Simulation summary

formula  space group  case  method  remark  result  measured
Ti2NbHfO8  C222  -  TPSS  doubtful: the average over energy may be far from the value at the Fermi level itself, and can even change the other way  density of states within about 0.4 eV of the Fermi energy 0.318 states/eV per atom; spin polarisation in the vicinity of the Fermi level 51.01 %  -
V2O5  P-1  (100) in-plane biaxial strain of +2%  PBE+D3(BJ)  -  calculated minimum direct energy gap 1.714 eV  unstrained V2O5 (Pmmn): smallest direct gap = 2.3 eV (powder, diffuse reflectance)
VNbSr2O7  Cmc21  -  PBE+U  -  largest local spin magnetic moment μ_spin 0.000 μ_B  -
ordered BaZr0.5Ti0.5O3  P4/mmm  +2% [001] uniaxial strain  GGA-PBEsol  doubtful  average electron effective mass 0.67 m0  -
W  I4/mmm  -  GGA-PBE  -  density of states within about 0.4 eV of the Fermi energy 0.727 states/eV per atom; largest normal-mode wavenumber at the simulation cell's Brillouin-zone center 219.5 cm^-1  -
VTaZrSi6  P2  -  r²SCAN  -  density of states within about 0.2 eV of the Fermi energy 0.253 states/eV per atom  -
CsLaCl4  R-3m  at 4.5 GPa  WC  without LO-TO splitting  highest Γ-point phonon frequency 274 cm^-1  -
SnSSe  Pc  -  GGA-PBEsol  -  relative energy vs. I212121 ordering 0.822 meV atom⁻¹  -
B13Ge2  R-3m  -  AM05  -  density of states within about 0.4 eV of the Fermi energy 0.135 states/eV per atom  -
ordered Hf0.5Ti0.5GeO4  Pmm2  -  GGA-PBE  -  calculated electronic band gap 2.0 eV  -
ordered AlTe0.25Se0.5S0.25  P3m1  [1-100]–[11-20] shear strain: +2.25%  HSE06  -  calculated electronic band gap 1.0 eV  -
CdHg2SeTe2  P3m1  +3.6% shear strain between [1-100] and [11-20]  GGA-PBE  -  nearest-neighbor distance averaged over all atoms 2.786 Å; shortest Hg–neighbor distance in the first coordination shell 2.719 Å; longest center-to-vertex distance in the Hg coordination polyhedron 2.861 Å  -
Ga2AlAs3  Imm2  -  GGA-PBE  -  mass per unit volume 4.579 g/cm^3; nearest-neighbor distance averaged over all atoms 2.482 Å; cell length a 4.060 Å; unit-cell edge length b 12.18 Å; cell length c 5.738 Å; mean bond length between the Al site and its 4 nearest neighbours 2.480 Å  -
cubic perovskite CaCsBr3  -  -  r²SCAN  -  average electron effective mass 0.35 m0  -
K2CoF4  I4/mmm  on the lattice of K2MnF4  GGA-PBEsol  -  largest local spin magnetic moment μ_spin 2.579 μ_B  -
Cs4RuPtF12  P-3m1  -  SevenNet-l3i5 (machine-learned potential)  -  ΔHf -2.3 eV per atom  -
ordered Sn0.5Si0.5O2  I41/amd  -  HSE06@PBE  -  calculated minimum direct energy gap 4.155 eV  -
ordered Ta0.5Nb0.5WS4  Pm  -  WC  doubtful: it includes the strain energy of another functional's geometry  ΔHf -0.8 eV per atom  -
WTaCN  P4/mmm  -  GGA-PBEsol  -  density of states within about 0.2 eV of the Fermi energy 0.507 states/eV per atom; Fermi-surface average of vF 6.514 10⁵ m/s  -
Zn2AsBr  R3m  [0001]–[1-100] shear strain: +0.75%  LDA  -  ΔE vs. the undeformed cell 0.038 meV atom⁻¹; shearing stress 0.068 GPa  -
MgO  Fm-3m  -  PBEsol+D3(BJ)  -  calculated minimum direct energy gap 4.922 eV  band gap = 7.77 eV (rocksalt, 300 K)
Bi6LiSe8  R-3  -  GFN1-xTB (tight binding)  -  bulk modulus B0 63 GPa  -
NbTa2N3  Pmc21  -  PET-OMat-S (machine-learned potential)  -  Voigt–Reuss–Hill shear modulus 173.4 GPa; isotropic Young's modulus in the Voigt–Reuss–Hill (VRH) scheme 436.1 GPa; Hill-averaged Poisson ratio 0.258; longitudinal wave speed cL in a polycrystal 6.706 km/s; shear sound speed (polycrystalline) 3.832 km/s; Debye temperature from elastic constants 559.3 K  -
ordered CsBaCl1.5Br1.5  Pmm2  -  r²SCAN  -  calculated electronic band gap 4.8 eV  -